Computed values

- trigonal LiGaGe2Si5As2 [P3m1]: r2SCAN+rVV10 volume per atom 21.3 Å^3/atom
- monoclinic PdSiS3 [C2/m]: r2SCAN+rVV10 volume per atom 20.7 Å^3/atom
- MgHfS3 [R-3]: r2SCAN+rVV10 volume per atom 20.6 Å^3/atom
- orthorhombic Ba6SrYb2Al6O18 [Pnnm]: r2SCAN volume per atom 15.9 Å^3/atom
- tetragonal Y5RhAu9 [I4]: r2SCAN volume per atom 20.6 Å^3/atom
- monoclinic NaCdBS3 [Cc]: r2SCAN volume per atom 20.8 Å^3/atom
- Ga4Hf3Te8 [R-3m]: HSE06 volume per atom 29.1 Å^3/atom
- trigonal Al2VSe2S2 [P-3m1]: r2SCAN+rVV10 volume per atom 21.4 Å^3/atom
- orthorhombic NaAu2Tl [Pmma]: r2SCAN volume per atom 23.2 Å^3/atom
- rhombohedral BiNF [R3m], treated as non-magnetic: r2SCAN+rVV10 volume per atom 14.7 Å^3/atom
- orthorhombic LaAsS [Pnma]: r2SCAN+D4 volume per atom 23.8 Å^3/atom
- orthorhombic Al2GeV2O10 [Cmcm]: r2SCAN+U volume per atom 10.8 Å^3/atom
- orthorhombic ScWB4 [Pbam]: r2SCAN volume per atom 9.9 Å^3/atom
- monoclinic mercury sulfide [C2/c]: r2SCAN volume per atom 25.5 Å^3/atom; vs measured: HgS (F-43m): volume = 25.05 Å³/atom (diffraction)
- trigonal NaPrSnSeS2 [P3m1]: r2SCAN+rVV10 volume per atom 25.9 Å^3/atom
- zinc-blende InAs [F-43m]: HSEsol volume per atom 27.7 Å^3/atom; vs measured: volume = 27.79 Å³/atom (diffraction)
- orthorhombic Be2GeO4 [Pmn2_1]: r2SCAN volume per atom 9.3 Å^3/atom
- cubic K2Zn3Sn2Sb6 [I-43m]: r2SCAN volume per atom 29.8 Å^3/atom
- hexagonal FeAlBP3O12 [P-6]: r2SCAN+U volume per atom 11.1 Å^3/atom
- tetragonal NaGaI4 [I-4]: HSE06 volume per atom 50.1 Å^3/atom
- tetragonal Cs8Pt [I4/m]: r2SCAN volume per atom 93.9 Å^3/atom
- PaRuGe [P21/m]: r2SCAN volume per atom 18.9 Å^3/atom
- tetragonal BaMg2Ga2N4 [P4/m]: r2SCAN volume per atom 13.4 Å^3/atom
- tetragonal RuZn5 [I4], treated as non-magnetic: r2SCAN volume per atom 14.6 Å^3/atom
- monoclinic SrLaMoTcO6 [Pc]: r2SCAN+U volume per atom 12.9 Å^3/atom
- CuCrTe2 [P-3m1]: r2SCAN volume per atom 21.8 Å^3/atom
- Zn11Tl [I41/amd]: r2SCAN volume per atom 16.1 Å^3/atom
- Tl2S [P-3m1]: HSE06+D3 volume per atom 28.9 Å^3/atom; vs measured: volume = 28.71 Å³/atom (diffraction)
- hexagonal Hf2CSe [P6_3/mmc]: r2SCAN volume per atom 15.8 Å^3/atom
- β-silver iodide: optB86b-vdW volume per atom 34.9 Å^3/atom; vs measured: volume = 34.03 Å³/atom (diffraction)
- tetragonal La3Al2O7 [I4/mmm]: r2SCAN+rVV10 volume per atom 11.9 Å^3/atom
- orthorhombic TiTaO4 [Pmc2_1]: PBEsol volume per atom 12.1 Å^3/atom